| compound | symmetry | system | method | computed max. energy gap near EF [eV] | computed gap between the highest occupied and lowest unoccupied levels [eV] | experimental value |
|---|---|---|---|---|---|---|
| ordered MoS1.5Se0.5 | Pmn21, No. 31 | As_S (site 3 of 3), 1 of 12 replaced | r2SCAN+rVV10 | 0.570 | 0.000 | MoS1.5Se0.5 (alloy, P63/mmc): optical gap = 1.79 eV (1 layer, photoluminescence) |